[LDA] SnMoS4 (P-6m2, #187): cell volume per atom = 18.8 Å3/atom
[LDA] YTi2CoH6 (Amm2): electronic DOS in a window of about ±0.2 eV centered on the Fermi energy = 0.473 states/eV per atom
[LDA] NaScZn4As4 (P2/m, #10): formation energy per atom = -0.44 eV per atom
[PBEsol] HfZr4TiN6 (Pm, #6): electronic DOS in a window of about ±0.4 eV centered on the Fermi energy = 0.343 states/eV per atom
[HSE06@PBE] Ge2Y2Te5 (P-3m1, #164), (0001)-plane biaxial strain: -1.5%: calculated band gap = 1.29 eV
[PBEsol] InBC (P-6m2, #187): cell volume per atom = 11.9 Å3/atom
[PET-OMat-S (machine-learned potential)] ZrPtGe2 (Pmc21, #26) (remark: without LO-TO splitting): maximum zone-center phonon frequency (no LO-TO splitting) = 235 cm⁻¹
[LDA] HfTaVTe6 (P3m1, #156): net magnetization = 0.08 μB/atom
[PET-MAD-S 1.6 (machine-learned potential)] BeY3PS4 (P-43m, #215), (001)-plane biaxial strain: -3%: cell volume per atom = 22.2 Å3/atom
[PBEsol] MnP-type FeP (Pnma), +2% biaxial strain in the (010) plane: longest P bond length in the first coordination shell = 2.604 angstrom, ε_⊥ (normal to the (010) plane) = -1.803 %
[LDA] ScGe2SbSe5 (P3m1, #156): harmonic average of the effective mass of holes over crystal directions = 0.980 m_e
[HSE06] ScGaO3 (R3c, #161): calculated band gap = 5.68 eV
[PET-OMat-S (machine-learned potential)] Sr2FeOsO6 (P4/mmm, #123), P4/mmm ordering, 33% unlike pairs: energy per atom referenced to the Fm-3m atomic arrangement = 56.71 meV/atom
[PET-OMat-S (machine-learned potential)] PtRu2NiSi4 (Pm, #6): bulk modulus B = 194 GPa
[PBE+D3(BJ)] AgInCl4 (C2/m, #12): cell volume per atom = 25.1 Å3/atom
[vdW-DF-cx] NiCl2 (Fm-3m, #225) (remark: doubtful): electronic DOS in a window of about ±0.2 eV centered on the Fermi energy = 0.773 states/eV per atom, spin polarisation near the Fermi level = -98.97 %
[HSE06@PBE] monoclinic ZrO2 (P21/c): calculated minimum direct band gap = 5.636 eV; vs measured: smallest direct gap 5.3 eV (monoclinic, electron energy loss spectroscopy)
[LDA] ordered CdS0.5Se0.5 (P3m1, #156): arithmetic mean of the Voigt and Reuss shear moduli = 15.00 GPa, E_Hill = 41.93 GPa, elastic stiffness coefficient c11 = 89.07 GPa, elastic stiffness coefficient c12 = 60.79 GPa, elastic stiffness coefficient c13 = 52.63 GPa
[HSE06@PBE] Cd3ZnTe2Se2 (Amm2), -1.2% uniaxial strain along [001]: calculated minimum direct band gap = 1.205 eV
[SevenNet-l3i5 (machine-learned potential)] GaAlNSb (P3m1, #156): cell volume per atom = 18.8 Å3/atom
[PET-OMat-S+D3(BJ) (machine-learned potential)] AgBS2 (I-42d) (remark: without LO-TO splitting): maximum zone-center phonon frequency (no LO-TO splitting) = 650 cm⁻¹
[PBE] AuAg2Bi2 (Cmce, #64), under an applied pressure of 2 GPa: electronic DOS in a window of about ±0.2 eV centered on the Fermi energy = 0.414 states/eV per atom
[MEAM (force field)] Ni3Cu (I4/mmm, #139), uniaxial [110] strain of +1.5%: cell volume per atom = 11.2 Å3/atom
[PBEsol] beta-Cu2HgI4 (I-42m), +1.2% uniaxial strain along [110]: calculated minimum direct band gap = 0.561 eV; vs measured: Cu2HgI4 (I-42m): band gap 1.96 eV (film, optical measurement)
[r2SCAN+rVV10] Ba2CoWO6 (Fm-3m): net magnetization = 0.30 μB/atom; vs measured: saturation moment per atom 0.21 μB (in a saturating field, 1.6 K, pulsed-field magnetization)
[PET-MAD-S 1.6 (machine-learned potential)] HfSi5N8 (I-4, #82): frequency of the lowest Γ-point optical mode (negative values denote imaginary frequencies) = 97.23 cm⁻¹
[PBEsol] LiBiCl6 (R-3, #148): cell volume per atom = 24.5 Å3/atom
[r2SCAN] HfNb2N3 (I4/mmm, #139): calculated band gap = 0.00 eV
[r2SCAN+rVV10] W3MoS8 (P-6m2), +1% uniaxial strain along [1-100]: calculated minimum direct band gap = 1.503 eV; vs measured: Mo0.25W0.75S2 (alloy, P63/mmc): optical gap 1.9 eV (1 layer, reflectance contrast at room temperature)
[HSE06] Ca2TiZrO6 (P4/mmm), at 4 GPa: calculated minimum direct band gap = 4.080 eV
[HSE06@PBE] Lu3C2I (P-3m1, #164): calculated band gap = 1.18 eV
[r2SCAN] orthorhombic perovskite BaPbO3 (remark: doubtful: two programs disagree under PBEsol): harmonic average of the effective mass of holes over crystal directions = 0.637 m_e